DFT results

compound; symmetry; theory; remark; highest Γ-point phonon frequency [1/cm]; observed
La2Ni2Ga3Al; No. 65; MACE-MPA-0 (machine-learned potential); without LO-TO splitting; 300; -
PbSnSSe; No. 160; MACE-MPA-0 (machine-learned potential); without LO-TO splitting; 177; -
HfTiN; No. 65; PET-OMat-S (machine-learned potential); without LO-TO splitting; 574; -
InAlO3; No. 161; PBEsol; without LO-TO splitting; 676; -
TiPtSi2; No. 31; MACE-MPA-0 (machine-learned potential); without LO-TO splitting; 311; -
InGaAlP3; P3m1; PET-MAD-S 1.6 (machine-learned potential); without LO-TO splitting; 433; -
SnGeSSe; Pmc21; PBEsol; without LO-TO splitting; 302; -
TaNbAsP; P3m1; PBE; without LO-TO splitting; 360; -
Cu2WS2Se2; No. 42; PBE+D3(BJ); without LO-TO splitting; 436; -
PdNiGeSi; Pmm2; SevenNet-0 (machine-learned potential); without LO-TO splitting; 278; -
TaNbN2; P-6m2; PET-OMat-S (machine-learned potential); without LO-TO splitting; 623; -
CaAgCoAs2; No. 119; SevenNet-l3i5 (machine-learned potential); "not the ground state; without LO-TO splitting"; 218; -
In3Cu5O4; No. 3; SevenNet-0 (machine-learned potential); without LO-TO splitting; 668; -
In2CO; No. 156; PBE; without LO-TO splitting; 508; -
Zn5S2Se2Te; No. 119; PBE; without LO-TO splitting; 289; -
Al5P3As2; No. 160; PBE; without LO-TO splitting; 452; -
AuCu3Sn4; No. 12; PBEsol; without LO-TO splitting; 225; -
BiSbSe2Te; No. 10; SevenNet-0+D3(BJ) (machine-learned potential); without LO-TO splitting; 174; BiSbSe2Te (alloy, R-3m): highest zone-centre phonon 186.6 cm⁻¹ (5 K, Raman)
In2BrI; Amm2; PET-MAD-S 1.6 (machine-learned potential); without LO-TO splitting; 96; -
FeCo3; No. 15; MEAM (force field); without LO-TO splitting; 298; -
WMoSb2; No. 187; PET-OMat-S (machine-learned potential); without LO-TO splitting; 230; -
Cd2Zn3S3Se2; R3m; MACE-MPA-0+D3(BJ) (machine-learned potential); without LO-TO splitting; 326; -
RuNiGeSi; No. 11; SevenNet-0 (machine-learned potential); without LO-TO splitting; 373; -
W2SiGe3; No. 38; PET-MAD-S 1.6 (machine-learned potential); without LO-TO splitting; 338; -
AgCuAl2; No. 44; PW91; without LO-TO splitting; 325; -
HfTiGeSi3; C2; PET-OMat-S (machine-learned potential); without LO-TO splitting; 359; -
MoSeTe; No. 160; PBE+D3(BJ); without LO-TO splitting; 320; -
ZrSiC2; P63mc; PBEsol; without LO-TO splitting; 822; -
WMoSi4; No. 65; SevenNet-l3i5 (machine-learned potential); without LO-TO splitting; 477; -
FeCoNi; No. 107; PBEsol; without LO-TO splitting; 277; -
WRuO4; No. 65; PBE; without LO-TO splitting; 748; -
In2TeSe; No. 160; r²SCAN+D4; without LO-TO splitting; 213; -